Mg₂Ir₅ZnB₂ (space group P4/mbm), Pt_Ir center (14-fold site), 1 in every 20 substituted
functional: DFT-r2SCAN
length of lattice vector a: 9.403 Å
cell length c: 2.917 Å
mean dopant–neighbour distance over the 2 closest atoms: 2.225 Å
volumetric strain based on volume per atom: 0.206 %

Pt₄GaSi (space group P4/mmm), Ge_Ga center, 1 in every 4 substituted
functional: DFT-r2SCAN
length of lattice vector a: 4.055 Å
cell length c: 5.782 Å
mean dopant–neighbour distance over the 8 closest atoms: 2.508 Å
volumetric strain based on volume per atom: 0.113 %

wurtzite MnTe (space group P63mc)
functional: DFT-PBEsol
remark: not the ground state
length of lattice vector a: 4.442 Å
cell length c: 7.233 Å
density ρ: 4.904 g/cm^3
avg. NN distance rNN: 2.716 Å
minimum nearest-neighbour distance: 2.716 Å
measured: a = 4.48, c = 7.32 Å (wurtzite, 298 K); MnTe (hexagonal, P63/mmc): density 6 g/cm³ (298 K)

K₂IrBr₆ (space group C2/m)
functional: DFT-PBEsol
length of lattice vector a: 12.25 Å
b-axis lattice constant: 7.226 Å
cell length c: 7.370 Å

MnFe₆Ga (space group P6̄m2)
functional: DFT-r2SCAN
length of lattice vector a: 5.263 Å
cell length c: 4.250 Å

ScHfIrCu (space group F4̄3m), Mo_Hf center, 1 in every 8 substituted
functional: DFT-r2SCAN
length of lattice vector a: 6.449 Å
mean dopant–neighbour distance over the 8 closest atoms: 2.753 Å
volumetric strain based on volume per atom: -1.086 %

NaY₃SiS₇ (space group P6₃)
functional: DFT-HSE06
length of lattice vector a: 9.934 Å
cell length c: 5.688 Å
measured: a = 9.766, c = 5.706 Å (diffraction)

Hg₃As₂Cl₂ (space group P1̄), Se_Cl center, 1 in every 10 substituted
functional: r²SCAN+D3(BJ)
length of lattice vector a: 4.268 Å
b-axis lattice constant: 5.874 Å
cell length c: 8.296 Å
mean separation between the doped site and its nearest neighbour (NN): 2.488 Å
volumetric strain based on volume per atom: -2.145 %

NbRh₅Si (space group P4/mmm), Au_Rh center (11-fold site), 1 in every 20 substituted
functional: DFT-r2SCAN
length of lattice vector a: 3.918 Å
cell length c: 6.651 Å
mean dopant–neighbour distance over the 11 closest atoms: 2.736 Å
volumetric strain based on volume per atom: 0.836 %

ilmenite MgTiO₃, Ru_Mg center, 1 in every 8 substituted
functional: DFT-r2SCAN
length of lattice vector a: 5.063 Å
cell length c: 13.85 Å
mean dopant–neighbour distance over the 6 closest atoms: 2.093 Å
volumetric strain based on volume per atom: 0.153 %

MgCd₃S₃Se (space group Cm)
functional: DFT-HSE06
length of lattice vector a: 13.85 Å
b-axis lattice constant: 4.170 Å
cell length c: 7.207 Å
density ρ: 4.350 g/cm^3
avg. NN distance rNN: 2.520 Å
interaxial angle β in the conventional cell: 100.1 °

ZnC₂O₄ (space group P2₁/c), Cd_Zn center, 1 in every 4 substituted
functional: r²SCAN+D3(BJ)
length of lattice vector a: 5.465 Å
b-axis lattice constant: 5.072 Å
cell length c: 6.169 Å
mean dopant–neighbour distance over the 6 closest atoms: 2.277 Å
volumetric strain based on volume per atom: 3.424 %

stannite Cu2CdSnSe4 (space group I-42m)
functional: DFT-r2SCAN
length of lattice vector a: 5.856 Å
cell length c: 11.47 Å
measured: a = 5.825, c = 11.389 Å (295 K, powder XRD)

Ge₃SSeTe (space group Cm), Sb_Se center, 1 in every 4 substituted
functional: DFT-PBEsol
length of lattice vector a: 7.036 Å
b-axis lattice constant: 3.936 Å
cell length c: 9.700 Å
mean dopant–neighbour distance over the 6 closest atoms: 2.829 Å
volumetric strain based on volume per atom: -0.028 %

MnPdNiAu (space group I4̄m2), Pt_Ni center, 1 in every 8 substituted
functional: DFT-r2SCAN
remark: doubtful
length of lattice vector a: 3.918 Å
cell length c: 7.588 Å
mean dopant–neighbour distance over the 12 closest atoms: 2.775 Å
volumetric strain based on volume per atom: 1.345 %

ScBr2I (space group C2/m)
functional: HSE06+D3
length of lattice vector a: 6.767 Å
b-axis lattice constant: 12.26 Å
cell length c: 6.966 Å
density ρ: 3.958 g/cm^3
avg. NN distance rNN: 2.708 Å
interaxial angle β in the conventional cell: 105.6 °

Ru₅Pt (space group P6̄m2)
functional: DFT-r2SCAN
length of lattice vector a: 2.715 Å
cell length c: 12.98 Å
density ρ: 14.04 g/cm^3
avg. NN distance rNN: 2.623 Å
minimum nearest-neighbour distance: 2.592 Å

Sr₂In₂Bi₂As (space group C2/m), Si_Bi center, 1 in every 8 substituted
functional: DFT-r2SCAN
length of lattice vector a: 12.92 Å
b-axis lattice constant: 4.304 Å
cell length c: 8.482 Å
mean dopant–neighbour distance over the 7 closest atoms: 3.159 Å
volumetric strain based on volume per atom: -1.840 %

V₃W (space group P4/mmm)
functional: DFT-r2SCAN
length of lattice vector a: 4.283 Å
cell length c: 3.031 Å

Ag₂Cu₂TiS₄ (space group I4̄2m), Sb_S center, 1 in every 16 substituted
functional: DFT-r2SCAN
length of lattice vector a: 5.547 Å
cell length c: 11.81 Å
mean dopant–neighbour distance over the 5 closest atoms: 2.647 Å
volumetric strain based on volume per atom: 1.732 %

V₅S₄ (space group I4/m), Br_S center, 1 in every 12 substituted
functional: DFT-r2SCAN
length of lattice vector a: 8.964 Å
cell length c: 3.186 Å
mean dopant–neighbour distance over the 6 closest atoms: 2.559 Å
volumetric strain based on volume per atom: 1.365 %

SrGd₂O₄ (space group Fd3̄m), Y_Sr center, 1 in every 4 substituted
functional: DFT-PBEsol
length of lattice vector a: 9.798 Å
mean dopant–neighbour distance over the 4 closest atoms: 2.187 Å
volumetric strain based on volume per atom: -1.225 %

MgBe₂Se₃ (space group Cc)
functional: DFT-HSE06
length of lattice vector a: 6.611 Å
b-axis lattice constant: 11.57 Å
cell length c: 6.548 Å
interaxial angle β in the conventional cell: 108.4 °

K₂VFCl₄ (space group P4/mmm), Co_V center, 1 in every 4 substituted
functional: DFT-r2SCAN
length of lattice vector a: 7.229 Å
cell length c: 3.922 Å
mean dopant–neighbour distance over the 2 closest atoms: 2.117 Å
volumetric strain based on volume per atom: 0.122 %

BaPbF₆ (space group R3̄m)
functional: DFT-HSE06
length of lattice vector a: 7.654 Å
cell length c: 7.650 Å
measured: a = 7.45, c = 7.53 Å (diffraction)

Sr₂Au₄ZnAl₃ (space group P4̄m2), Ag_Au center (site 2 of 3), 12.5% Ag-doped
functional: DFT-r2SCAN
length of lattice vector a: 4.523 Å
cell length c: 10.43 Å
mean dopant–neighbour distance over the 4 closest atoms: 2.655 Å
volumetric strain based on volume per atom: 0.203 %

PdPtGe (space group P4/nmm)
functional: DFT-PBEsol
length of lattice vector a: 3.828 Å
cell length c: 6.375 Å
density ρ: 13.30 g/cm^3
avg. NN distance rNN: 2.437 Å
mean bond length at the Ge site for 9-fold coordination: 2.632 Å

In₄PAs₂Sb (space group P4̄m2), Se_P center, 1 in every 4 substituted
functional: DFT-r2SCAN
length of lattice vector a: 4.403 Å
cell length c: 12.34 Å
mean dopant–neighbour distance over the 4 closest atoms: 2.771 Å
volumetric strain based on volume per atom: 1.851 %

Mn₅Al₈ (space group R3m), Ni_Al center (next to 8 Al and 4 Mn), 1 in every 16 substituted
functional: DFT-PBEsol
remark: doubtful
length of lattice vector a: 12.39 Å
cell length c: 7.623 Å
mean dopant–neighbour distance over the 12 closest atoms: 2.575 Å
volumetric strain based on volume per atom: -1.280 %

Ir3PtGa4 (space group P4/mmm)
functional: DFT-r2SCAN
length of lattice vector a: 2.902 Å
cell length c: 13.43 Å

Ti₃VGe₄Si₄ (space group C2)
functional: DFT-r2SCAN
length of lattice vector a: 4.853 Å
b-axis lattice constant: 8.364 Å
cell length c: 8.582 Å

3R-MoS₂ (space group R3m), Rh_Mo center, 1 in every 16 substituted
functional: r²SCAN+D3(BJ)
length of lattice vector a: 3.184 Å
cell length c: 18.36 Å
mean dopant–neighbour distance over the 6 closest atoms: 2.383 Å
volumetric strain based on volume per atom: 0.337 %